{"formula": "K2Na2OI2", "sg": "I4/mmm, no. 139", "case": "+1.2% equibiaxial strain in (001)", "xc": "PBEsol", "mean atomic volume [Å^3/atom]": 30.6}
{"formula": "ordered Hg0.5Zn0.5S", "sg": "Cm, no. 8", "case": "-0.8% equibiaxial strain in (001)", "xc": "PBE", "mean atomic volume [Å^3/atom]": 23.2}
{"formula": "marcasite-type FeSe2", "sg": "Pnnm", "xc": "PBEsol", "remark": "doubtful", "mean atomic volume [Å^3/atom]": 15.9, "experiment": "volume = 16.48 Å³/atom (50 K, diffraction)"}
{"formula": "Cu12As4S13", "sg": "I-43m, no. 217", "case": "+1% equibiaxial strain in (001)", "xc": "PBEsol", "mean atomic volume [Å^3/atom]": 17.6, "experiment": "unstrained Cu12As4S13 (I-43m): volume = 18.24 Å³/atom (diffraction)"}